Simulation summary

Crystal  Space group  System  Method  Result  measured
AuPd  -  (11-20)-cut slab, about 7 Å thick ({110} on the underlying cubic axes)  PBEsol  N(E) within ~0.2 eV of E_F 0.812 states/eV per atom  -
L11 CuNi  -  (11-20)-oriented surface, 4.9 Å film  PBEsol  surface energy γ 2.43 J/m2  -
SnGeSb4Se8  -  freestanding sheet  PBEsol  mean nearest-neighbour distance 2.766 Å; distance between the outermost atomic planes 10.45 Å; a-axis length 3.994 Å; b lattice parameter 6.921 Å; mean interatomic distance between antimony and its 6 nearest neighbouring atoms 2.879 Å  -
chalcopyrite BeSiN2  I-42d  (110) surface, 5.8 Å film  rSCAN  ionization energy 6.57 eV  -
orthorhombic ZnCd4Te5  Imm2, No. 44  -  bond-order (force field)  bulk modulus K 40 GPa  -
tetragonal CaSrPBr  P4/mmm, No. 123  (110)-oriented surface, 9.2 Å film  SevenNet-0 (machine-learned potential)  surface energy γ 0.30 J/m2  -
monoclinic Cu5Au  P2/m, No. 10  (001)-oriented surface, 6.4 Å film  PBEsol  N(E) within ~0.2 eV of E_F 0.333 states/eV per atom  -
rhombohedral NbTaLi2O6  R3, No. 146  Ta_{Nb}⁰, 40-atom cell  optB88-vdW  computed widest band gap in the vicinity of the Fermi level 3.466 eV; computed gap between the highest occupied and lowest unoccupied levels 3.466 eV  -
orthorhombic WGeSi  Cmmm, No. 65  -  PBEsol  V/N 14.2 Å3/atom  -
monoclinic Hf3S4Se2  C2/m, No. 12  freestanding sheet, 1 layer  PET-MAD-S 1.6+D3(BJ) (machine-learned potential)  cleavage energy 0.34 J/m2  -
monoclinic LiTaO3 (lithium tantalate)  C2/m, No. 12  -  PBE  V/N 12.4 Å3/atom  LiTaO3 (R3c): volume 10.57 Å³/atom (293 K, diffraction)
CdBiS2Br  C2/m  neutral S vacancy (4-fold site), 30-atom cell  PBE0@PBE  computed widest band gap in the vicinity of the Fermi level 2.184 eV; computed gap between the highest occupied and lowest unoccupied levels 2.184 eV  -
hexagonal Sc3YB8  P6/mmm, No. 191  C_{B} (site 1 of 2), 1 in 16  MACE-MPA-0 (machine-learned potential)  energy of substitution 0.40 eV  -
hexagonal Re7B3  P63mc, No. 186  V_{Re}⁰ (site 3 of 3), 40-atom cell, Re-rich  PBE  defect formation energy 2.04 eV  -
AlNb2C MAX phase  P63/mmc, No. 194  -  PBEsol  N(E) within ~0.2 eV of E_F 0.396 states/eV per atom  -
delta′-dititanium nitride  -  -  PBE  a-axis length 4.147 Å; lattice constant c 8.873 Å; crystal density 4.776 g cm⁻³; mean nearest-neighbour distance 2.051 Å; closest atom–atom distance 2.051 Å  a = 4.149, c = 8.786 Å (powder neutron diffraction); Ti2N (P42/mnm): density 4.913 g/cm³ (X-ray density)
hexagonal Co3Mn3AsSb2  P-62m, No. 189  -  LDA  magnetization M 1.05 Bohr magnetons per atom  -
monoclinic YLa5O9  Cm, No. 8  Li_{i}⁰, 30-atom cell  r²SCAN  computed widest band gap in the vicinity of the Fermi level 3.464 eV; computed gap between the highest occupied and lowest unoccupied levels 0.441 eV  -
CoNi3Ge2Si2  Pm  -  PBE  N(E) within ~0.4 eV of E_F 0.356 states/eV per atom  -
rh-indium oxide  -  (0001)-oriented surface, 9.8 Å film  PBE  E_vac − E_CBM 5.10 eV  In2O3 (Ia-3): electron affinity 4.5 eV
HfTi2Zr3N4  Cm  -  PBEsol  mean interatomic distance between hafnium and its 3 nearest neighbouring atoms 2.170 Å; mean interatomic distance between titanium and its 3 nearest neighbouring atoms 2.118 Å  -
rhombohedral AlSc2GaO6  R3, No. 146  -  SevenNet-l3i5 (machine-learned potential)  bulk modulus K 176 GPa  -
trigonal MoTaCN  P3m1, No. 156  (11-20)-oriented surface, 8.7 Å film  PBEsol  mean nearest-neighbour distance 2.095 Å; slab thickness d between the centres of the outermost atoms 7.094 Å; closest atom–atom distance 2.028 Å  -
monoclinic H2ZnSiO4  Pm, No. 6  Sb_{Si}, 1 in 4  PBEsol  a-axis length 4.380 Å; b lattice parameter 2.932 Å; lattice constant c 4.963 Å; average distance from the impurity site to the 6 nearest atoms 2.134 Å; ΔV_atom/V_atom 7.707 %  -